At the PET-OMat-S (machine-learned potential) level, cubic intermetallic Co4HfAl3 (No. 229) shows a bulk modulus of 166 GPa. According to PET-OMAD-S (machine-learned potential), wurtzite magnesium telluride (No. 186) has a volume of 33.3 Å³/atom. In experiments on MgTe (P63mc), the volume is 32.42 Å³/atom (diffraction). According to MACE-MPA-0 (machine-learned potential), monoclinic intermetallic RuFe (No. 8) (-0.5% biaxial strain in the (001) plane) has a volume of 12.7 Å³/atom. According to r2SCAN, tetragonal CrTeO6 (No. 127) has a formation energy of -1.02 eV/atom. According to RPBE, rhombohedral TiWCB (No. 160) has a formation energy of -0.46 eV/atom. According to PBEsol, tetragonal vanadium tungsten oxide (VWO5) (No. 107) (remark: doubtful) has a largest spin moment on one atom of 0.000 μB. According to r2SCAN+D3(BJ), trigonal HfPtS2Se2 (No. 156) (+1% uniaxial strain along [1-100]) has a volume of 22.4 Å³/atom. According to GW (G0W0@PBE), trigonal Sn2S3Se (No. 156) (at 1 GPa) has a computed smallest direct gap of 1.563 eV. According to PBEsol, tetragonal barium calcium zirconium oxide (BaCaZr2O6) (No. 123) has a volume of 14.3 Å³/atom. According to r2SCAN, rhombohedral Si5Ge3Sn2 (No. 160) (+1.5% biaxial strain in the (0001) plane) has a density of states within about 0.2 eV of the Fermi level of 0.031 states/eV per atom. At the GW (G0W0@PBE) level, RbNbO3 (Pm) (on the lattice of KNbO3) shows a computed smallest direct gap of 3.826 eV. According to MACE-MPA-0 (machine-learned potential), rhombohedral LiSbTe2 (No. 166) has a shear modulus (Hill average) of 17.08 GPa, a Young's modulus (Hill average) of 42.62 GPa, an elastic constant C11 of 57.42 GPa, an elastic constant C12 of 16.96 GPa, an elastic constant C13 of 16.23 GPa and an elastic constant C33 of 42.24 GPa.